When ZnBi2TiO6 (R3) is calculated with r2SCAN, the average electron effective mass is 1.52 m₀.

We ran HSEsol on Zr3S5Se (Cm) and found that its calculated min. direct gap is 1.581 eV.

When 1T-HfSe2 (biaxial ε∥ = -3.6%, (0001) plane) is calculated with rVV10, the calculated band gap Eg is 0.00 eV. Experiment gives unstrained HfSe2 (1T octahedral layered, P-3m1) a band gap of 1.13 eV.

When LaYAuZn (F-43m) is calculated with r2SCAN, the ρ is 8.153 g/cm^3, the average nearest-neighbor distance is 3.189 angstrom, the cell length a is 7.364 angstrom and the ⟨dNN⟩ (Au site, 8-fold coordination) is 3.189 angstrom.

We ran PBEsol on RbTlO (R3m, No. 160) and found that its volume is 23.7 Å³/atom.

When ordered Mg0.5Zn0.5Cu2 (F-43m, No. 216) is calculated with PBEsol, the Hill-averaged Poisson ratio is 0.335, the polycrystalline longitudinal sound velocity is 4.941 km/s, the transverse elastic wave velocity in the polycrystal is 2.462 km/s and the ΘD (elastic) is 347.8 K.

We ran PBEsol on Ca2YAuO6 (Fm-3m) (remark: without LO-TO splitting) and found that its maximum zone-center phonon frequency (no LO-TO splitting) is 817 1/cm.

When Ga6Se5S (P3m1, No. 156) (under uniaxial strain of +0.8% in the [1-100] direction) is calculated with r²SCAN+D3(BJ), the volume is 24.1 Å³/atom.

We ran PBEsol on CoAlSi (P2_1/m, No. 11) (external pressure of 9 GPa) and found that its density of states within about 0.2 eV of the Fermi energy is 0.472 states/eV per atom.

We ran r²SCAN0 on ordered Sc0.4Ga0.2Al0.4N (R3m, No. 160) and found that its calculated band gap Eg is 2.79 eV.

When ordered Mg0.125Zn0.875S0.125Se0.875 (P3m1, No. 156) is calculated with PBEsol, the elastic constant C13 is 38.17 GPa, the elastic constant C33 is 120.5 GPa, the elastic constant C44 is 20.23 GPa, the Hill-averaged Poisson ratio is 0.322, the polycrystalline longitudinal sound velocity is 4.440 km/s and the transverse elastic wave velocity in the polycrystal is 2.276 km/s.

We ran HSE06 on Fr4Br3I (Cmmm) and found that its average electron effective mass is 0.34 m₀.